First-principles data

We ran PBEsol on rocksalt TlBr (remark: without LO-TO splitting) and found that its top zone-centre optical mode is 59 cm⁻¹. Experiment gives TlBr (Pm-3m) a zone-centre TO phonon of 43 cm⁻¹ (table mostly at 300 K).
When Ge₃Sn in P-3m1, trigonal (biaxial ε∥ = -1.6%, (0001) plane) is calculated with PBE (remark: without LO-TO splitting), the top zone-centre optical mode is 266 cm⁻¹.
When CoNiAl₂ in P4/mmm, tetragonal (at 16 GPa) is calculated with MEAM (force field) (remark: doubtful: it relaxed to a cell whose proportions differ from the given one's by over 8%; without LO-TO splitting), the top zone-centre optical mode is 497 cm⁻¹.
When Al₄P₃As in Cm, monoclinic (biaxial ε∥ = +1.2%, (001) plane) is calculated with PBE (remark: without LO-TO splitting), the top zone-centre optical mode is 414 cm⁻¹.
When CoNi2Fe3 in P3m1 is calculated with PET-OMat-S (machine-learned potential) (remark: without LO-TO splitting), the top zone-centre optical mode is 266 cm⁻¹.
When Ga₂AlAs₃ in Imm2, orthorhombic (biaxial ε∥ = +3%, (001) plane) is calculated with PET-OMat-S (machine-learned potential) (remark: without LO-TO splitting), the top zone-centre optical mode is 328 cm⁻¹.
We ran PET-OMat-S (machine-learned potential) on ScPt2In3 in R3m (remark: without LO-TO splitting) and found that its top zone-centre optical mode is 187 cm⁻¹.
When GaAlAs₂ in P3m1, trigonal (under biaxial strain of +2% in the (0001) plane, other dimensions fixed) is calculated with PBEsol (remark: without LO-TO splitting), the top zone-centre optical mode is 341 cm⁻¹.
We ran PBE on Na₂HgO₂ in I4/mmm, tetragonal (remark: without LO-TO splitting) and found that its top zone-centre optical mode is 596 cm⁻¹.
When ZnGeN2 in R3m (-1.6% biaxial strain in the (0001) plane) is calculated with LDA (remark: without LO-TO splitting), the top zone-centre optical mode is 804 cm⁻¹. In experiments on unstrained ZnGeN2 (Pna21), the highest zone-centre phonon is 785.9 cm⁻¹ (single crystal, polarized micro-Raman).
We ran GFN1-xTB (tight binding) on SiSn in P63mc (+2% uniaxial strain along [1-100], other dimensions held) (remark: without LO-TO splitting) and found that its top zone-centre optical mode is 353 cm⁻¹.
We ran PET-OMat-S (machine-learned potential) on YbSnWO₆ in P4mm, tetragonal (remark: without LO-TO splitting) and found that its top zone-centre optical mode is 843 cm⁻¹.
When AuLi2F3 in I4/mmm is calculated with PET-MAD-S 1.6 (machine-learned potential) (remark: doubtful: it relaxed to a cell whose proportions differ from the given one's by over 8%; without LO-TO splitting), the top zone-centre optical mode is 499 cm⁻¹.
When TaW₂MoN₄ in P3m1, trigonal is calculated with PET-OMAD-S (machine-learned potential) (remark: without LO-TO splitting), the top zone-centre optical mode is 726 cm⁻¹.
When Li₂PdIn in F-43m, cubic is calculated with vdW-DF2 (remark: without LO-TO splitting), the top zone-centre optical mode is 337 cm⁻¹.
We ran PET-OMat-S (machine-learned potential) on LuRhCo in Imma (remark: without LO-TO splitting) and found that its top zone-centre optical mode is 268 cm⁻¹.